Q: What does GGA-PBEsol give for La$_{2}$MnSb$_{4}$ (P$\bar{4}$m2) (+1.8% shear strain between [100] and [001])?
A: The net spin moment is 0.00 μ_B/atom.

Task: estimate the DFT-LDA result for RbTl$_{2}$Bi (Fm$\bar{3}$m) (+1.6% biaxial strain in the (001) plane).
Answer: near-Fermi-level density of states (DOS, window half-width ≈ 0.2 eV) 0.216 states/eV per atom, average Fermi velocity 6.974 10⁵ m/s, energy relative to the unstrained structure 1.158 meV/atom and average of the two in-plane principal stresses (tension taken as positive) 0.429 GPa

Q: What does GGA-PBEsol give for SnSi2O6 (C222)?
A: The lattice parameter a is 5.240 angstrom, the unit cell dimension b is 9.543 angstrom, the lattice parameter c is 5.884 angstrom, the calculated density is 3.058 g/cm3 and the average nearest-neighbor distance is 1.661 angstrom.

Task: estimate the DFT-LDA result for Li$_{2}$In$_{2}$SSe$_{3}$ (C2).
Answer: effective mass of electrons 0.21 m₀

Task: estimate the PET-MAD-S 1.6 (machine-learned potential) result for GaBNAs (R3m).
Answer: minimum optical phonon frequency ω$_{min}$ at the Γ point (imaginary modes negative) 131.9 cm-1

Q: What does GGA-PBE give for Cu2ZrSb2 (P-3m1) (remark: doubtful: it includes the strain energy of another functional's geometry)?
A: The E$_{f}$ is -0.20 eV/atom.

Task: estimate the SevenNet-0 (machine-learned potential) result for Zn$_{2}$SnGeO$_{6}$ (R3) (+2% uniaxial strain along [0001], other dimensions held).
Answer: energy relative to the unstrained structure 2.504 meV/atom and σ (uniaxial, tension positive) 3.506 GPa

Q: What does GGA-PBE give for Mn$_{4}$Zr$_{3}$Si$_{6}$ (I4/mmm)?
A: The E$_{f}$ is -0.59 eV/atom.

Task: estimate the GGA-PBEsol result for Hf$_{5}$SiN$_{8}$ (F$\bar{4}$3m) (remark: doubtful).
Answer: static relative permittivity 71.7

Q: What does GGA-PBEsol give for VGaC₂ (P6₃mc)?
A: The lattice parameter a is 3.295 angstrom, the lattice parameter c is 10.00 angstrom, the calculated density is 5.110 g/cm3 and the average nearest-neighbor distance is 1.908 angstrom.

Q: What does PET-OMat-S (machine-learned potential) give for WVN$_{2}$ (C2/c)?
A: The volume is 9.5 Å³ per atom.

Task: estimate the DFT-LDA result for In3AlP2N2 (Ima2) (remark: doubtful: it includes the strain energy of another functional's geometry).
Answer: energy relative to the Amm2 ordering -31.10 meV/atom

Task: estimate the PET-OMat-S (machine-learned potential) result for CoPd$_{2}$Si$_{6}$ (P$\bar{3}$m1).
Answer: minimum optical phonon frequency ω$_{min}$ at the Γ point (imaginary modes negative) 51.93 cm-1

Task: estimate the GGA-PBEsol result for Fe$_{2}$Pd (P$\bar{6}$m2) (remark: doubtful).
Answer: near-Fermi-level density of states (DOS, window half-width ≈ 0.2 eV) 1.096 states/eV per atom and spin polarization P close to the Fermi level -71.54 %

Q: What does GGA-PBE give for Cs2HF (R-3m)?
A: The lattice parameter a is 4.419 angstrom, the lattice parameter c is 21.77 angstrom, the calculated density is 3.867 g/cm3, the average nearest-neighbor distance is 3.109 angstrom, the smallest first-neighbour distance of fluorine is 3.086 angstrom and the distance from F to its farthest first-shell neighbor is 3.086 angstrom.

Q: What does GGA-PBEsol give for α-Bi (+1.5% biaxial strain in the (0001) plane)?
A: The energy relative to the unstrained structure is 3.375 meV/atom and the average of the two in-plane principal stresses (tension taken as positive) is 1.108 GPa.

Q: What does MACE-MPA-0 (machine-learned potential) give for Sr4RhSbO8 (C2/m)?
A: The minimum optical phonon frequency ω$_{min}$ at the Γ point (imaginary modes negative) is 73.93 cm-1.

Task: estimate the GGA-PBE result for RuCo$_{2}$PdSi$_{8}$ (R3m).
Answer: near-Fermi-level density of states (DOS, window half-width ≈ 0.4 eV) 0.342 states/eV per atom

Q: What does optB88-vdW give for B4NPSb2 (R3m) (at 1 GPa)?
A: The near-Fermi-level density of states (DOS, window half-width ≈ 0.2 eV) is 0.067 states/eV per atom.

Q: What does RPBE give for Ag$_{2}$KVF$_{6}$ (Fm$\bar{3}$m) (remark: doubtful: it includes the strain energy of another functional's geometry)?
A: The E$_{f}$ is -1.95 eV/atom.

Q: What does RPBE give for TaWMoP3 (P3m1)?
A: The near-Fermi-level density of states (DOS, window half-width ≈ 0.4 eV) is 0.413 states/eV per atom.

Experiment gives unstrained Fe0.5Ni0.5 (alloy, Fm-3m) an ordered moment of 2.54 μB (single crystal, for Fe, 300 K, disordered, neutron scattering).
Task: estimate the GGA-PBEsol result for NiFe (C2/m) (+1.5% biaxial strain in the (100) plane).
Answer: near-Fermi-level density of states (DOS, window half-width ≈ 0.2 eV) 0.869 states/eV per atom, average Fermi velocity 3.027 10⁵ m/s, spin polarization P close to the Fermi level -62.12 % and maximum local spin moment 2.683 μB

In the lab, AlF3 (R-3c) shows a volume of 10.92 Å³/atom (diffraction).
Q: What does MACE-MPA-0 (machine-learned potential) give for AlF$_{3}$ (Pm$\bar{3}$m)?
A: The volume is 12.1 Å³ per atom.

Task: estimate the r²SCANh result for Li$_{4}$TaCo$_{3}$O$_{8}$ (R$\bar{3}$m).
Answer: net spin moment 0.62 μ_B/atom